formula & symmetry & system & functional & result & experimental value \\
\hline
Ti2MoSi6 & C222 & - & DFT-r2SCAN & magnetization M 0.0 μ_B/atom & - \\
V2O5 & Cmcm & - & r²SCAN+rVV10 & formation energy -2.4 eV/atom & V2O5 (Pmmn): formation enthalpy -373 kcal/mol (298 K) \\
rhombohedral K4BeSb2 & #166 & - & DFT-HSE06 & formation energy -0.4 eV/atom & - \\
monoclinic Ag2BiTeI3 & #8 & - & r²SCAN+D4 & volume per atom 37 Å^3/atom & - \\
triclinic Mn5(SO4)6 & #2 & - & DFT-r2SCAN & maximum magnetic moment on an individual atom 4.32 Bohr magnetons; μ_0M_s 0.34 T & - \\
monoclinic KBiP2S6 & #4 & - & DFT-r2SCAN & energy released on O2 uptake 5.78 eV per molecule; relative mass taken up as O2 in the first step 3.2 % & - \\
monoclinic Cs2Th2O5 & #12 & - & r²SCAN+rVV10 & ρ 6.89 g/cm³; atomization energy per atom 6.30 eV/atom & - \\
tetragonal Cs4Au3F & #119 & - & DFT-HSE06 & computed minimum direct band gap 2.33 eV & - \\
monoclinic Cs2KYBr6 & #15 & - & r²SCAN+rVV10 & magnetization M 0.0 μ_B/atom & - \\
KFeO2 & P212121 & - & r²SCAN+U & volume per atom 16 Å^3/atom & KFeO2 (Pbca): volume 15.55 Å³/atom (diffraction) \\
zinc blende CoO & - & - & DFT-HSE06 & computed E_gap 2.4 eV & - \\
tetragonal YTaO4 & #141 & - & DFT-PBE & formation energy -3.2 eV/atom & YTaO4 (M' monoclinic, P2/c): formation enthalpy -2067 kJ/mol (powder, 298 K, oxide melt solution calorimetry with literature oxide enthalpies) \\
tetragonal MnCoGa2 & #136 & - & DFT-r2SCAN & degree of spin polarisation of a current flowing in the best direction 0.0 %; maximum altermagnetic spin splitting 0.00 eV; mean altermagnetic band splitting 0.000 eV; energy of the lowest non-altermagnetic order relative to the lowest altermagnetic order -14.3 meV per magnetic atom & - \\
tetragonal KBrO4 & #88 & - & DFT-HSE06 & computed E_gap 5.6 eV & - \\
orthorhombic NaHSe & #40 & - & r²SCAN+rVV10 & formation energy -0.7 eV/atom & NaHSe (phase not stated): formation enthalpy -0.402 eV/atom (298 K) \\
trigonal Cr3Zn2C & #164 & - & DFT-r2SCAN & formation energy 0.1 eV/atom & - \\
Lu3InC & Pm-3m & - & DFT-r2SCAN & formation energy -0.7 eV/atom & - \\
orthorhombic Na5Hg3 & #65 & - & DFT-PBE & ρ 5.34 g/cm³; energy above the lowest-energy combination of other phases 15 meV per atom; atomization energy per atom 0.94 eV/atom; N(E_F) 0.43 per eV per atom & - \\
rhombohedral Ba8Mn2As2O7 & #166 & - & DFT-r2SCAN & volume per atom 22 Å^3/atom & - \\
orthorhombic CoZnGe & #44 & - & DFT-r2SCAN & ρ 7.84 g/cm³; energy above the lowest-energy combination of other phases 37 meV per atom; atomization energy per atom 3.40 eV/atom; N(E_F) 0.39 per eV per atom & - \\
monoclinic KBeMnF6 & #15 & - & DFT-HSE06 & computed minimum direct band gap 4.79 eV; ρ 2.83 g/cm³ & - \\
rhombohedral Ti6Mn7H3 & #155 & - & DFT-r2SCAN & formation energy -0.2 eV/atom & - \\
ScBeB & P63/mmc & - & DFT-r2SCAN & formation energy -0.4 eV/atom & - \\
triclinic FeThBr6 & #1 & double counting: following, kelvin: 600 & PBEsol+DMFT at 600 K, paramagnetic & DMFT gap in the paramagnetic phase 2.0 eV; largest long-lived local moment along one axis in paramagnetic DMFT 3.9 Bohr magnetons; max. local √⟨m_z²⟩ (DMFT) 3.88 Bohr magnetons & - \\